Simulation summary

Within DFT-r2SCAN, Rb4MgP2 [R-3m] (on the lattice of Rb4CdP2) is found to have a mean distance to the nearest neighbour of 2.997 Å and a mean distance from the Mg site to its 2 nearest neighbours of 2.381 Å.

Within DFT (LDA), monoclinic Pb$_2$TeSe$_6$ [C2/m] (remark: without LO-TO splitting) is found to have a highest zone-center phonon of 175 cm⁻¹.

Within DFT (LDA), tetragonal AuSiP$_2$ [P$\bar{4}$m2] is found to have an elastic constant C13 of 95.42 GPa, an elastic constant C33 of 182.4 GPa, an elastic constant C44 of 55.73 GPa, a Poisson's ratio (Hill average) of 0.347, a longitudinal speed of sound in a polycrystal of 4.991 km/s and a transverse speed of sound in a polycrystal of 2.413 km/s.

tetragonal MnSnAl [P4$_2$/mmc] was studied in SevenNet-l3i5 (machine-learned potential), where its formation energy equals -0.09 eV per atom.

Within MACE-MPA-0 (machine-learned potential), Rh2CoAl4 [R-3m] is found to have a shear modulus (Hill average) of 77.74 GPa, a Young's modulus (Hill average) of 199.7 GPa, an elastic constant C11 of 272.2 GPa, an elastic constant C12 of 105.9 GPa, an elastic constant C13 of 89.62 GPa and an elastic constant C33 of 273.1 GPa.

Within DFT-r2SCAN, cubic Mn$_3$CdN [Pm$\bar{3}$m] (keeping the Mn$_3$ZnN lattice) is found to have a density of states within about 0.2 eV of the Fermi level of 0.354 states/eV per atom, a spin polarisation near the Fermi level of -59.01 % and a largest spin moment on one atom of 3.220 μB.

tetragonal AuCu$_2$Zn [P4/mmm] was studied in MN12-SX, where its calculated band gap equals 0.00 eV.

Within DFT-HSE06, orthorhombic CaLaCu [Cmcm] is found to have a lowest optical phonon at the zone centre (negative if imaginary) of 46.79 cm⁻¹.

rhombohedral Al$_6$BSb$_7$ [R3m] was studied in PET-OMat-S (machine-learned potential), where its elastic constant C44 equals 25.99 GPa, its Poisson's ratio (Hill average) equals 0.266, its Vickers hardness (empirical estimate) equals 4.338 GPa, its longitudinal speed of sound in a polycrystal equals 4.604 km/s, its transverse speed of sound in a polycrystal equals 2.599 km/s and its elastic Debye temperature equals 281.5 K.

Within DFT-r2SCAN, tetragonal LaRu$_2$Sb$_2$ [I4/mmm] is found to have a formation energy of -0.60 eV per atom.

Within MACE-MPA-0 (machine-learned potential), monoclinic MoAu$_2$ [C2/c] is found to have a volume of 16.9 Å³ per atom.

Within PET-OMat-S (machine-learned potential), tetragonal NaAlO$_2$ (sodium aluminate) [I$\bar{4}$2d] (remark: without LO-TO splitting) is found to have a highest zone-center phonon of 777 cm⁻¹.

Within DFT-r2SCAN, beta-cristobalite SiO2 [I-42d] (+1% uniaxial strain along [110]) (remark: without LO-TO splitting) is found to have a highest zone-center phonon of 1142 cm⁻¹. Experimentally, unstrained SiO2 (P42/mnm) has a highest zone-centre phonon of 966.2 cm⁻¹ (Raman).

Within PET-OMat-S+D3(BJ) (machine-learned potential), tetragonal RbMg$_4$P$_2$As [P4/mmm] (uniaxial strain ε = +1.2% along [100]) is found to have a lowest optical phonon at the zone centre (negative if imaginary) of 46.20 cm⁻¹.

InGaAl2P4 [Pmm2] was studied in DFT-PBEsol (remark: without LO-TO splitting), where its highest zone-center phonon equals 431 cm⁻¹.

rhombohedral Ag$_2$CdGeCl$_6$ [R3] was studied in DFT-PBEsol, where its hole mass (harmonic mean over directions) equals 1.505 m_e, its shear modulus (Hill average) equals 9.20 GPa, its Young's modulus (Hill average) equals 25.97 GPa, its elastic constant C11 equals 64.63 GPa and its elastic constant C12 equals 45.06 GPa.